DFT results

Ta4TiV3Fe4 (space group P2/m) by vdW-DF2 -> electronic DOS in a window of about ±0.4 eV centered on the Fermi energy 1.252 states/eV per atom
Fe3Pt2Ni (space group C2/m), at 9 GPa by WC -> electronic DOS in a window of about ±0.2 eV centered on the Fermi energy 0.731 states/eV per atom, spin polarisation of the electronic states near the Fermi level -37.11 %, largest local spin magnetic moment μ_spin 2.715 Bohr magnetons
NbS2 (space group P6_3mc, hexagonal) by r2SCAN+D3(BJ) -> theoretical density 4.455 g cm⁻³, mean NN distance 2.471 angstrom, a-axis lattice constant 3.365 angstrom, c-axis length 11.94 angstrom, mean Nb-site bond distance (CN = 6) 2.471 angstrom; vs experiment: NbS2 (phase not stated): density 4.4 g/cm³
Ti2SnPtS8 (space group P3m1, trigonal), (0001) plane strained biaxially by -1.6% by MN15 -> computed direct gap Eg,dir 2.784 eV
InBNSb (space group P3m1) by vdW-DF3-opt1 -> electronic DOS in a window of about ±0.2 eV centered on the Fermi energy 0.210 states/eV per atom
RbCuMnTe2 (space group I-4m2, tetragonal) by PBEsol+SOC -> magnetization M 1.00 μB per atom
VRh (space group P4/mmm), -1% uniaxial strain along [100] by r2SCAN+SOC -> average volume per atom 13.3 Å3/atom; vs experiment: unstrained VRh (P4/mmm): volume 13.58 Å³/atom (diffraction)
CdS (space group R3m) by PBEsol -> conduction-band effective mass 0.12 m0; vs experiment: CdS (wurtzite, P63mc): electron mass 0.21 m_e (300 K)
ZrNb2VN4 (space group P2/m, monoclinic), AFM, alternating (001) planes by HSE06 -> computed band-gap energy 0.00 eV
ordered Mg0.25Hg0.75Se (space group Pc, monoclinic), uniaxial [001] strain of -1% by PET-OMAD-S (machine-learned potential) -> average volume per atom 28.0 Å3/atom
TaCo (space group P4/mmm) by LAK (remark: not the ground state) -> electronic DOS in a window of about ±0.2 eV centered on the Fermi energy 0.214 states/eV per atom, mean magnitude of the group velocity on the Fermi surface 4.412 10⁵ m/s, spin polarisation of the electronic states near the Fermi level 46.66 %, largest local spin magnetic moment μ_spin 1.790 Bohr magnetons
MnCo2Pd9 (space group P4/mmm) by HSE03 -> electronic DOS in a window of about ±0.4 eV centered on the Fermi energy 0.528 states/eV per atom, spin polarisation of the electronic states near the Fermi level -49.95 %, largest local spin magnetic moment μ_spin 4.442 Bohr magnetons
Rh2PbAs (space group Pmc2_1, orthorhombic) by PBEsol -> E_f -0.25 eV/atom
Pb3CdSe4 (space group I4/mmm, tetragonal) by SG4 -> average volume per atom 26.8 Å3/atom
AlAsSiS (space group P3m1, trigonal) by r2SCAN+D3(BJ) -> conduction-band effective mass 0.52 m0
Ba2Pd3Bi3 (space group Immm) by PET-OMat-S (machine-learned potential) -> lowest zone-centre optic mode frequency (negative when imaginary) -35.87 cm⁻¹
SiS2 (space group P6_3/mmc, hexagonal) by HSE12s -> computed direct gap Eg,dir 1.248 eV
ordered Sn2.5Si0.5N4 (space group R-3m, rhombohedral), in the Sn5GeN8 lattice by PBEsol -> computed direct gap Eg,dir 0.290 eV
Fe5Ga (space group P4/mmm), on the lattice of Fe5Si by LDA (VWN) -> magnetization M 1.81 μB per atom
Y3NbO7 (space group Cmcm, orthorhombic), +2.4% equibiaxial strain in (001), other strain components zero by r2SCAN -> hole eff. mass (directional harmonic avg.) 1.927 m0, E(ε) − E(0) 15.32 meV/atom, mean biaxial stress (tension positive) 7.353 GPa
TiOI2 (space group R3m, rhombohedral) by rev-vdW-DF2 -> theoretical density 6.013 g cm⁻³, mean NN distance 2.544 angstrom, a-axis lattice constant 3.557 angstrom, c-axis length 24.02 angstrom, mean Ti-site bond distance (CN = 3) 2.054 angstrom
Ge7Se6Te (space group C2/m, monoclinic), at 1.5 gigapascals by r2SCAN -> average volume per atom 22.3 Å3/atom
CrIn (space group P4/nmm, tetragonal) by HSE06 (remark: not the ground state; doubtful) -> E_f 0.87 eV/atom
Ba2SH2 (space group I4/mmm, tetragonal) by LDA -> hole eff. mass (directional harmonic avg.) 1.632 m0, median energy of optical transitions 5.438 eV